Calculated properties

r²SCAN with HSE06 band edges run on AgIr(SO₄)₂ (C2/m), Cd_Ag (remark: further charges may be stable) finished: unpaired electrons (charge +1) = 0.00, unpaired electrons (charge 0) = 1
r²SCAN with HSE06 band edges run on BaAlNbO₅ (C2/c), Oᵢ (remark: further charges may be stable) finished: transition level above valence band (+2/+1) = 0.82 eV, transition level below conduction band (+2/+1) = 3.66 eV, transition level above valence band (+1/0) = 1.20 eV, transition level below conduction band (+1/0) = 3.28 eV, transition level above valence band (0/-2) = 2.73 eV, transition level below conduction band (0/-2) = 1.75 eV
DFT (r2SCAN) run on Mn13Si3 (P4mm), (100) surface, ending in half a plane of Mn2Si2 over 4 Mn finished: work function = 4.16 eV
DFT (r2SCAN) run on MnPtSb (F-43m) finished: net moment = 1.39 μB/atom; vs lab value: saturation moment per atom 1.38 μB